Benchmark for C6H15AgF6N3P (P-1)

Volume: calculated: r²SCAN+rVV10 8.49 Å³/atom | experiment: 9.04 Å³/atom (150 K, diffraction)